DFT results

1. Ga3PSb2 in P3m1, trigonal, at p = 0.5 GPa: DFT-r2SCAN computed E_gap 0.00 eV
2. ordered Ge0.5Si0.5C in P-6m2, hexagonal: r2SCAN+D3(BJ) unit-cell parameter a 3.147 Å, unit-cell edge length c 6.990 Å, density 3.456 g/cc, average nearest-neighbor distance ⟨dNN⟩ 1.817 Å, min. C–1NN distance 1.817 Å, longest C bond length in the first coordination shell 1.817 Å
3. Sr2MnTeO6 in Fm-3m, cubic: DFT-r2SCAN (remark: not the ground state; doubtful) hole effective mass (harmonic mean over directions) 0.785 mₑ
4. ordered CdS0.2Se0.2Te0.6 in R3m, rhombohedral, under uniaxial strain of -1.6% in the [0001] direction: mTASK computed direct gap Eg,dir 1.639 eV
5. Ta2Pb in I4/mmm, -1.2% biaxial strain in the (110) plane: MACE-MPA-0 (machine-learned potential) (remark: without LO-TO splitting) highest phonon wavenumber at q = 0 (without LO–TO splitting) 147 cm⁻¹
6. AgInGeS4 in I-4, tetragonal: LC-ωPBE computed E_gap 7.64 eV
7. TiSn3Se8 in P2/m, monoclinic, under uniaxial strain of +3.6% in the [100] direction: r2SCAN+D3(BJ) (remark: without LO-TO splitting) highest phonon wavenumber at q = 0 (without LO–TO splitting) 272 cm⁻¹
8. ordered Sn0.5Ge0.25Si0.25 in Pmm2, orthorhombic: DFT (LDA) (remark: without LO-TO splitting) highest phonon wavenumber at q = 0 (without LO–TO splitting) 354 cm⁻¹
9. Li4HgP2 in R-3m, rhombohedral: PET-OMAD-S (machine-learned potential) (remark: without LO-TO splitting) highest phonon wavenumber at q = 0 (without LO–TO splitting) 401 cm⁻¹
10. GeSe in Cmcm: DFT (LDA) (remark: without LO-TO splitting) highest phonon wavenumber at q = 0 (without LO–TO splitting) 308 cm⁻¹ [measured: GeSe (gamma, hexagonal layered, P63mc): highest zone-centre phonon = 269 cm⁻¹ (Raman spectroscopy)]
11. ordered Cd0.25Zn0.75S0.75Te0.25 in Cm, monoclinic: mBJ (remark: doubtful) hole effective mass (harmonic mean over directions) 0.535 mₑ
12. LaPdSn in P-6m2: optB88-vdW average volume per atom 25.2 Å³/atom